CdZn5S4Te2 [P3m1, No. 156] was studied in DFT (PBEsol), where its polycrystalline shear modulus in the Voigt-Reuss-Hill approximation equals 24.31 GPa, its isotropic Young's modulus in the Voigt–Reuss–Hill (VRH) scheme equals 64.45 GPa, its elastic stiffness c11 equals 94.75 GPa, its elastic stiffness c12 equals 45.13 GPa, its elastic stiffness c13 equals 38.34 GPa and its elastic stiffness c33 equals 123.6 GPa.

MgTaN2 [I41/amd] was studied in HSE06 hybrid DFT, where its electronic DOS in a window of about ±0.2 eV centered on the Fermi energy equals 0.168 states/eV per atom.

Within r2SCAN meta-GGA, Al4N3P [P-43m, No. 215] (under 12 GPa pressure) is found to have a mean atomic volume of 12 Å³/atom.

NaBiHf2O6 [Imm2, No. 44] (+2% uniaxial deformation along [001]) was studied in r2SCAN meta-GGA, where its mean atomic volume equals 13 Å³/atom.

Within rVV10, Sb2OS2 [Cmc21] is found to have a crystallographic density Dx of 4.851 g/cc, a mean NN distance of 2.376 angstrom, a lattice parameter a of 3.872 angstrom, a unit-cell edge length b of 15.18 angstrom, a c lattice constant of 7.539 angstrom and an average Sb nearest-neighbor distance of 2.197 angstrom. In the lab, Sb2OS2 (kermesite, P-1) shows a density of 4.68 g/cm³.

Within DFT (PBEsol), Ru2Ga3 [I4/mmm, No. 139] (+0.75% uniaxial deformation along [100]) is found to have a mean atomic volume of 14 Å³/atom.

Ca2RhAuN [P4/mmm, No. 123] was studied in r2SCAN meta-GGA, where its mean atomic volume equals 19 Å³/atom.

Within r2SCAN+SOC, RbK2WS4 [I-42m, No. 121] is found to have a ΔHf of -1.1 eV/atom.

Within HSE06 hybrid DFT, BeSiP2 [Pna21, No. 33] (remark: without LO-TO splitting) is found to have a maximum zone-center phonon frequency (no LO-TO splitting) of 605 cm⁻¹.

Within r2SCAN+D3(BJ), orthorhombic SiSe2 (under 2 GPa pressure) is found to have a wavenumber of the lowest-lying optical phonon at the Brillouin zone centre (negative if imaginary) of 71.40 cm⁻¹, a lattice thermal conductivity (κxx + κyy + κzz)/3 at 300 K of 6.588 W/(m K) and an orientation-averaged phonon thermal conductivity at 300 K for isotopically pure material of 6.955 W/(m K).

AuSbAs [P3m1, No. 156] was studied in PET-OMAD-S (machine-learned potential), where its K0 equals 89 GPa.

infinite-layer SrCuO2 [P4/mmm] was studied in PBEsol+DMFT, where its largest long-lived d-shell local moment in the paramagnetic state equals 0.169 μB, its largest instantaneous d-electron local moment equals 0.752 μB and its effective mass enhancement equals 1.629.

Within DFT (PBEsol), ordered Mo0.75W0.25O2 [Pm-3m, No. 221] (remark: doubtful: the cells may be in different spin or electronic states, so their differences needn't come from the stated change) is found to have a frequency of the highest optical mode at Γ in the computed cell of 626.4 cm⁻¹.

Within DFT (PBEsol), Hg2Mg4SeTe5 [P3m1, No. 156] (+1.6% strain along [11-20], no Poisson relaxation) (remark: without LO-TO splitting) is found to have a maximum zone-center phonon frequency (no LO-TO splitting) of 288 cm⁻¹.

Within HSE06 hybrid DFT, CuPdIn [C2/m, No. 12] (at the lattice parameters of PtPdIn) is found to have a calculated electronic band gap of 0.0 eV.

Within DFT (PBEsol), CaMgBi [I4/mmm, No. 139] is found to have an elastic stiffness c33 of 84.51 GPa, an elastic stiffness c44 of 19.14 GPa, a νH of 0.241, a longitudinal sound speed in the polycrystalline material of 3.696 km/s, a speed of sound (shear waves, polycrystal) of 2.160 km/s and a θD from the mean sound velocity of 236.1 K.

NaGaO2 [I-42d, No. 122] (-3% equibiaxial strain in (100)) was studied in DFT-LDA, where its mean atomic volume equals 12 Å³/atom. When unstrained NaGaO2 (Pna21) is measured, the volume is 13.12 Å³/atom (diffraction).

CaGeCl4 [C2/m, No. 12] was studied in DFT-LDA (remark: doubtful: it includes the strain energy of another functional's geometry), where its ΔHf equals -1.8 eV/atom.

Rb2HfBr4I2 [C2/m, No. 12] (+1.2% uniaxial deformation along [010]) was studied in N12, where its calculated electronic band gap equals 2.7 eV.

Within PET-MAD-S 1.6 (machine-learned potential), SrAlF6 [Fm-3m, No. 225] (+3.6% equibiaxial strain in (001)) is found to have a wavenumber of the lowest-lying optical phonon at the Brillouin zone centre (negative if imaginary) of 18.37 cm⁻¹.

Within MACE-MPA-0 (machine-learned potential), K2TlTaSe4 [I-42m, No. 121] is found to have a wavenumber of the lowest-lying optical phonon at the Brillouin zone centre (negative if imaginary) of 23.58 cm⁻¹.

ordered Sc0.75Ga0.25N [Cmmm, No. 65] was studied in GLLB-SC, where its calculated minimum direct band gap equals 1.990 eV.

ZrO2 [P42/nmc, No. 137] was studied in WC, where its calculated minimum direct band gap equals 4.150 eV. Measurements on ZrO2 (tetragonal, P42/nmc) find a smallest direct gap of 5.87 eV (film, nanostructure, 5 nm layers in Al2O3 nanolaminate, Al2O3 absorption subtracted, optical transmission and reflection).

NiAl2 [Immm, No. 71] was studied in r2SCAN-L, where its electronic DOS in a window of about ±0.2 eV centered on the Fermi energy equals 0.275 states/eV per atom and its Fermi-surface average of vF equals 7.340 10⁵ m/s.

Within mBEEF, CdAlAsTe [R3m, No. 160] is found to have a calculated electronic band gap of 0.9 eV.

tetragonal AgGaS2 (under biaxial strain of +3% in the (110) plane, other dimensions fixed) was studied in DFT (PBEsol), where its strain energy per atom equals 17.88 meV/atom and its mean in-plane stress σ∥ (positive = tensile) equals 4.258 GPa.

Pb5Si2C [P3m1, No. 156] was studied in HSE06 hybrid DFT, where its ΔHf equals 0.6 eV/atom.

Within MACE-MPA-0+D3(BJ) (machine-learned potential), Cs4AuI2Cl [P2/m, No. 10] is found to have a mean atomic volume of 49 Å³/atom.

Within r2SCAN meta-GGA, B2NP [P-4m2, No. 115] (under 4 GPa pressure) (remark: without LO-TO splitting) is found to have a maximum zone-center phonon frequency (no LO-TO splitting) of 1003 cm⁻¹.

antiperovskite Ca3SnO (+1.5% equibiaxial strain in (110)) was studied in r2SCAN0, where its calculated minimum direct band gap equals 1.207 eV, its strain energy per atom equals 4.633 meV/atom and its mean in-plane stress σ∥ (positive = tensile) equals 2.164 GPa.

MgTiIrIn [F-43m] was studied in PET-OMat-S (machine-learned potential), where its polycrystalline shear modulus in the Voigt-Reuss-Hill approximation equals 40.10 GPa, its isotropic Young's modulus in the Voigt–Reuss–Hill (VRH) scheme equals 109.3 GPa, its elastic stiffness c11 equals 157.0 GPa, its elastic stiffness c12 equals 121.3 GPa, its elastic stiffness c44 equals 68.33 GPa and its νH equals 0.363.

Within DFT (PBEsol), Ir2Rh3Al5 [P4/mmm, No. 123] is found to have an elastic stiffness c33 of 352.8 GPa, an elastic stiffness c44 of 128.0 GPa, a νH of 0.285, a longitudinal sound speed in the polycrystalline material of 6.021 km/s, a speed of sound (shear waves, polycrystal) of 3.299 km/s and a θD from the mean sound velocity of 463.2 K.